Calculated properties

| Compound | Symmetry | Case | Functional | Result | lab value |
|---|---|---|---|---|---|
| O3 Pd1 Sr2 | Immm | - | r²SCAN | density 6.05 g/cm³; energy above competing phases -39 meV/atom; cohesive energy 4.98 eV/atom | density = 6.06 g/cm³ (X-ray density, X-ray powder diffraction) |
| Fe1 Nd1 O3 | Pnma | (001) surface plane | r²SCAN+U | surface energy 1.4 J/m² | - |
| Ag1 In3 Zr4 | I4/mmm | - | r²SCAN | formation energy -0.3 eV per atom | - |
| Ac3 O6 Tl1 | Cmc2$_{1}$ | - | r²SCAN with independent particles and HSE06's gap | Abbe number 16.8; spread of the onset of absorption between polarisations 0.25 eV; electronic permittivity by independent particles 4.18; limiting solar efficiency of a film 500 nm thick 3.0 %; absorption coefficient at 589 nm 0.00 per μm | - |
| Pa2Co6C | Fm-3m | - | r²SCAN | density 12.23 g/cm³; energy above competing phases 77 meV/atom; cohesive energy 5.55 eV/atom; states at Fermi level 0.28 per eV per atom | - |
| Mg2Ga2S5 | P-3m1 | - | HSE | computed band gap 2.3 eV | - |
| CuTaO3 | R-3c | - | HSE | computed least direct gap 2.25 eV; computed band gap with spin-orbit coupling 2.16 eV; density 8.79 g/cm³; energy above competing phases 73 meV/atom | band gap = 2.23 eV (powder, diffuse reflectance) |
| Ca3 Cd1 O4 | Pm$\bar{3}$m | - | r²SCAN | magnetic moment 0.0 μB per atom | - |